Computed values

Crystal & Symmetry & Theory & Remark & Volume [Å³/atom] & measured \\
\hline
monoclinic Li$_3$AlGa$_2$O$_6$ & Cm & DFT-PBEsol & - & 10.6 & - \\
tetragonal LaCo$_2$As$_2$ & I4/mmm & DFT-PBEsol & - & 16.7 & volume 17.21 Å³/atom (298 K, diffraction) \\
tetragonal Ru$_4$NiAl$_5$ & P4/mmm & MACE-MPA-0 (machine-learned potential) & - & 13.3 & - \\
Ti3Ru & Fm-3m & DFT-r2SCAN & - & 15.7 & - \\
orthorhombic Zr$_3$Sc$_3$Sn$_2$ & Fmmm & PET-MAD-S 1.6 (machine-learned potential) & - & 22.3 & - \\
tetragonal RuPt$_5$ & P4/mmm & r²SCAN+SOC & - & 15.0 & - \\
monoclinic magnesium metavanadate & C2/m & mBEEF & doubtful: this method may have relaxed the cell to another structure than the given one & 13.4 & volume 11.28 Å³/atom (diffraction) \\
orthorhombic Te$_2$SeO$_7$ & Pmn2$_1$ & rVV10 & - & 15.6 & - \\
tetragonal Ca$_2$CoNaN & P4/mmm & DFT-r2SCAN & - & 19.3 & - \\
rhombohedral GeSbSe$_3$ & R$\bar{3}$ & PET-OMat-S+D3(BJ) (machine-learned potential) & - & 26.0 & - \\
orthorhombic Na$_2$LiBiO$_4$ & Fmmm & MACE-MPA-0+D3(BJ) (machine-learned potential) & - & 12.6 & - \\
monoclinic CuAg$_3$In$_4$Te$_8$ & Cm & SevenNet-0 (machine-learned potential) & - & 34.3 & - \\
orthorhombic Na$_2$PdSe$_2$ & Cmc2$_1$ & DFT-PBEsol & - & 22.2 & - \\
Ta6PdPt & Pm-3 & vdW-DF-cx & - & 17.0 & - \\
CoVO4 & C2/m & r²SCAN+rVV10 & - & 10.5 & - \\
Hf4ZrSnN8 & Amm2 & DFT-HSE06 & - & 11.9 & - \\
rhombohedral Co$_3$NiAl$_3$ & R3m & DFT-PBEsol & - & 12.0 & - \\
orthorhombic EuMg$_2$Si$_2$ & Fmmm & DFT-r2SCAN & - & 21.4 & - \\
hexagonal Ta$_3$Zr$_3$GaBi$_2$ & P$\bar{6}$2m & DFT-PBEsol & doubtful: the cell's symmetry or starting geometry may have kept it from a lower structure & 20.5 & - \\
orthorhombic La$_2$Ni$_3$Pd$_2$Au$_2$ & Fmm2 & HSE12s & - & 17.7 & - \\
rhombohedral Fe$_2$Ni$_5$ & R$\bar{3}$m & MACE-MPA-0 (machine-learned potential) & - & 11.2 & - \\
tetragonal Nb$_3$Si$_2$ & P4/mbm & DFT-PBEsol & - & 15.6 & - \\
triclinic KAgReBr$_3$Cl$_3$ & P1 & MACE-MPA-0 (machine-learned potential) & doubtful: it relaxed to a cell whose proportions differ from the given one's by over 8% & 33.4 & - \\
orthorhombic Mn$_6$Ga$_5$Al & Cmmm & DFT-PBEsol & - & 12.7 & - \\